Calculated properties

the manganese vanadium tungsten telluride MnVWTe6 (space group P3m1) was studied in r²SCAN (remark: the magnetic order is undecided), where its highest magnetic moment on any atom equals 3.48 Bohr magnetons, its magnetization equals 0.20 T, its abs(P(EF)) equals 75 % and its ferromagnetic stabilization energy relative to the lowest competing magnetic order equals 0.0 meV per magnetic atom.

Within r2SCAN+rVV10, the platinum indium selenide PtIn2Se5 (space group R-3m) is found to have a ΔHf of -0.40 eV atom⁻¹.

Within r²SCAN, the (101) surface of Cu3Pt2AlIr6S16 (space group I-42m) (remark: may be polar) is found to have a surface energy per unit area of 1.07 J/m^2.

the zirconium oxide Zr3O (space group Cmc21) was studied in PBEsol, where its volume per atom equals 17.4 Å³ per atom. Experimentally, Zr3O (R-3c) has a volume of 17.83 Å³/atom (diffraction).

Ga5Ge7H41K12 (space group Pm) was studied in HSE06, where its theoretical band gap Eg equals 3.95 eV.

Within r²SCAN, the (0001) facet of Li3Mn2N6YZr2 (space group P3m1) (remark: may be polar) is found to have a surface energy per unit area of 0.76 J/m^2.

the rubidium copper cobalt oxide RbCuCoO2 (space group P21) was studied in r2SCAN+U, where its volume per atom equals 19.2 Å³ per atom.

Within r2SCAN+rVV10, AlAsNiSe (space group P3m1) is found to have a volume per atom of 19.0 Å³ per atom.